DFT results

At the r2SCAN+rVV10 level, rhombohedral InS (space group No. 166) shows a V/N of 23 Å³ per atom. When InS (Pnnm) is measured, the volume is 23.29 Å³/atom (diffraction). At the r²SCAN level, rhombohedral CuC₄N₃ (space group No. 167) shows a V/N of 11 Å³ per atom. According to PBE, tetragonal LiBO₂ (space group No. 122) has a V/N of 7 Å³ per atom. Measurements on LiBO2 (P21/c) find a volume of 9.26 Å³/atom (diffraction). At the PBE level, KSrSb (space group Pnma) shows a V/N of 41 Å³ per atom. According to PBE, tetragonal ErRh₂Si₂ (space group No. 139) has a V/N of 16 Å³ per atom. According to r2SCAN+U, Ba3Fe2O7 (space group Ccce) has a V/N of 14 Å³ per atom. According to PBE, K2ReF6 (space group P-3m1) has a V/N of 16 Å³ per atom. In the lab, it shows a volume of 15.34 Å³/atom (diffraction). According to r²SCAN, BaAg2Ge2 (space group P4/nmm) has a V/N of 23 Å³ per atom. When BaAg2Ge2 (I4/mmm) is measured, the volume is 22.42 Å³/atom (diffraction). According to PBE, hexagonal YSc (space group No. 187) has a V/N of 29 Å³ per atom. At the r²SCAN level, triclinic Mo₇MnC₄ (space group No. 1) shows a V/N of 12 Å³ per atom. At the r2SCAN+rVV10 level, tetragonal KTl₂PdBr₅ (space group No. 123) shows a V/N of 33 Å³ per atom. At the r2SCAN+rVV10 level, TaIrSn (space group F-43m) shows a V/N of 20 Å³ per atom.